## BiSbTe3 in C2/m, no. 12
HSE06+D3(BJ) results
calculated E_gap: 0.8 eV

## SrNiSiN in P4/nmm, no. 129
OFR2 results
calculated E_gap: 0.0 eV

## Nb4Ge3Sn in Pm
HSE06 results
calculated E_gap: 0.0 eV

## MoP2 in Cmc21, -1.5% uniaxial strain along [100]
HSE12s results
calculated E_gap: 0.0 eV
observed: unstrained MoP2 (orthorhombic Cmc21): band gap 0 eV (metallic, no gap)

## HfZrGe2O8 in I-4m2, no. 119
r2SCAN+D3(BJ) results
calculated E_gap: 5.1 eV

## ZnPt2In in Pmm2, +1% biaxial strain in the (010) plane, other dimensions held
HSE06 results
calculated E_gap: 0.0 eV

## Ag2CdSiSe2Te2 in C2, no. 5
r2SCAN results
calculated E_gap: 0.8 eV

## CaMgAgAuCd in C2221, no. 20, at the lattice parameters of CaMgAgAuZn
r2SCAN+SOC results
calculated E_gap: 0.0 eV

## tantalum aluminum silicide TaAlSi in Fdd2, no. 43
LDA results
calculated E_gap: 0.0 eV

## lithium strontium tin telluride Li2SrSnTe4 in I-42m, no. 121
HSE06 results
calculated E_gap: 1.2 eV

## CaAlGeH in P3m1, no. 156
LDA+SOC results
calculated E_gap: 0.3 eV

## sodium aluminum selenide NaAlSe2 in C2, no. 5, uniaxial [010] strain of +2.4%, laterally clamped
PBEsol results
calculated E_gap: 2.7 eV

## zirconium nickel oxide Zr3NiO in Cmcm, no. 63, biaxially strained by -1% in the (001) plane
HISS results
calculated E_gap: 0.0 eV

## CdSc2O4 in Fd-3m
r2SCAN results
calculated E_gap: 3.4 eV

## zincblende magnesium selenide, +1.6% (001) biaxial strain, out-of-plane dimension fixed
HSE06 results
calculated E_gap: 3.5 eV
observed: unstrained MgSe (zincblende, F-43m): band gap 4.0 eV

## Ta-V-Pt compound TaVPt6 in Cmmm, no. 65
r2SCAN+D3(BJ) results
calculated E_gap: 0.0 eV